According to PBEsol, tetragonal Cu1 Mn1 N1 Ni2 [P4/mmm] (remark: not the ground state) has a polycrystalline transverse sound velocity of 2.859 km s⁻¹ and a Debye temperature from elastic wave velocities of 437.7 K.

At the SevenNet-l3i5+D3(BJ) (machine-learned potential) level, monoclinic Al1 As1 In2 P2 [Cm] shows a polycrystalline transverse sound velocity of 2.672 km s⁻¹ and a Debye temperature from elastic wave velocities of 305.0 K.

According to rVV10, YBi3Se4F4 [P3m1] has a polycrystalline transverse sound velocity of 1.503 km s⁻¹ and a Debye temperature from elastic wave velocities of 176.2 K.

At the r2SCAN level, Ac4N2Te3 [C2/m] shows a polycrystalline transverse sound velocity of 1.656 km s⁻¹ and a Debye temperature from elastic wave velocities of 172.5 K.

According to PBEsol, Cd2SnSeS3 [Cm] has a polycrystalline transverse sound velocity of 1.678 km s⁻¹ and a Debye temperature from elastic wave velocities of 187.0 K.

According to Stillinger-Weber (force field), orthorhombic Cd3 S2 Te3 Zn2 [Imm2] has a polycrystalline transverse sound velocity of 2.209 km s⁻¹ and a Debye temperature from elastic wave velocities of 242.2 K.

According to PBEsol, monoclinic Br5 Cl1 Pb2 Zn1 [Cm] has a polycrystalline transverse sound velocity of 1.169 km s⁻¹ and a Debye temperature from elastic wave velocities of 125.6 K.

At the PBEsol level, orthorhombic F2 H1 K3 [Immm] shows a polycrystalline transverse sound velocity of 2.659 km s⁻¹ and a Debye temperature from elastic wave velocities of 326.3 K.

At the PET-OMat-S (machine-learned potential) level, PdPt5Cu2 [I4/mmm] shows a polycrystalline transverse sound velocity of 1.923 km s⁻¹ and a Debye temperature from elastic wave velocities of 263.3 K.

At the PBEsol level, gamma-MgH2 [Pbcn] (started as Pca21) shows a polycrystalline transverse sound velocity of 4.684 km s⁻¹ and a Debye temperature from elastic wave velocities of 721.5 K.

At the PBEsol level, Ba3CaSbTe2Cl [Immm] shows a polycrystalline transverse sound velocity of 1.917 km s⁻¹ and a Debye temperature from elastic wave velocities of 188.9 K.

According to PET-OMat-S (machine-learned potential), hexagonal Ga1 In1 Ni1 Zr6 [P6̄] has a polycrystalline transverse sound velocity of 2.488 km s⁻¹ and a Debye temperature from elastic wave velocities of 301.1 K.

At the revPBE0 level, monoclinic Cd3 S1 Se1 Te2 Zn1 [Cm] shows a polycrystalline transverse sound velocity of 1.839 km s⁻¹ and a Debye temperature from elastic wave velocities of 197.4 K.

According to PBEsol, tetragonal Fe2 Mn3 [P4/mmm] has a polycrystalline transverse sound velocity of 3.399 km s⁻¹ and a Debye temperature from elastic wave velocities of 514.7 K.

According to PET-OMat-S (machine-learned potential), monoclinic As1 Br2 I3 Sn4 [C2/m] has a polycrystalline transverse sound velocity of 1.403 km s⁻¹ and a Debye temperature from elastic wave velocities of 137.7 K.

According to PBEsol, Ag3InGa2Te6 [C2] has a polycrystalline transverse sound velocity of 1.585 km s⁻¹ and a Debye temperature from elastic wave velocities of 169.2 K.

At the PET-OMat-S (machine-learned potential) level, Ta3Nb5Au2 [Amm2] shows a polycrystalline transverse sound velocity of 1.704 km s⁻¹ and a Debye temperature from elastic wave velocities of 218.7 K.

According to PBEsol, monoclinic Cd2 Se1 Sn2 Te3 [Pm] has a polycrystalline transverse sound velocity of 1.445 km s⁻¹ and a Debye temperature from elastic wave velocities of 151.5 K.

At the PET-OMat-S (machine-learned potential) level, tetragonal Co1 Nb2 Rh5 [I4/mmm] shows a polycrystalline transverse sound velocity of 3.513 km s⁻¹ and a Debye temperature from elastic wave velocities of 477.0 K.

At the PBEsol level, orthorhombic Al1 In1 N2 [Pmc2₁] shows a polycrystalline transverse sound velocity of 3.797 km s⁻¹ and a Debye temperature from elastic wave velocities of 540.0 K.

At the HSE12s level, orthorhombic V3 Zn1 [Cmmm] shows a polycrystalline transverse sound velocity of 2.882 km s⁻¹ and a Debye temperature from elastic wave velocities of 407.8 K.

According to PBEsol, Ni2AuAg3 [P4/mmm] has a polycrystalline transverse sound velocity of 1.871 km s⁻¹ and a Debye temperature from elastic wave velocities of 257.3 K.

According to PET-MAD-S 1.6+D3(BJ) (machine-learned potential), orthorhombic Cd3 Hg3 Se2 Te4 [C222] has a polycrystalline transverse sound velocity of 1.360 km s⁻¹ and a Debye temperature from elastic wave velocities of 142.8 K.

At the PBEsol level, monoclinic Ca6 S1 Se1 Te4 [C2/m] shows a polycrystalline transverse sound velocity of 2.619 km s⁻¹ and a Debye temperature from elastic wave velocities of 282.8 K.

At the PBEsol level, Ba3GeS2O3 [R3m] shows a polycrystalline transverse sound velocity of 2.047 km s⁻¹ and a Debye temperature from elastic wave velocities of 238.3 K.

According to PBEsol, hexagonal Cu1 Sn1 Zr1 [P6̄m2] has a polycrystalline transverse sound velocity of 2.849 km s⁻¹ and a Debye temperature from elastic wave velocities of 357.7 K.

Experiment gives Pb0.2Sn0.8Se0.2Te0.8 (alloy, Fm-3m) a Debye temperature of 190.5 K (from elastic constants, from measured sound speeds). According to PET-OMat-S (machine-learned potential), monoclinic Pb1 Se1 Sn4 Te4 [Cm] has a polycrystalline transverse sound velocity of 1.475 km s⁻¹ and a Debye temperature from elastic wave velocities of 153.1 K.

According to HSE06, trigonal Os1 Ti2 [P3̄m1] has a polycrystalline transverse sound velocity of 3.050 km s⁻¹ and a Debye temperature from elastic wave velocities of 409.9 K.

According to PET-OMAD-S (machine-learned potential), cubic Hf1 Ru4 Si3 [Im3̄m] has a polycrystalline transverse sound velocity of 3.427 km s⁻¹ and a Debye temperature from elastic wave velocities of 480.0 K.

According to PBEsol, Li2ZnGeTe2Se2 [P1] has a polycrystalline transverse sound velocity of 1.718 km s⁻¹ and a Debye temperature from elastic wave velocities of 193.7 K.

According to PET-OMat-S (machine-learned potential), Li2RbPSe3S [Cm] has a polycrystalline transverse sound velocity of 1.917 km s⁻¹ and a Debye temperature from elastic wave velocities of 215.4 K.

At the MACE-MPA-0 (machine-learned potential) level, Co9Ni2Ir [P-62m] shows a polycrystalline transverse sound velocity of 3.066 km s⁻¹ and a Debye temperature from elastic wave velocities of 455.2 K.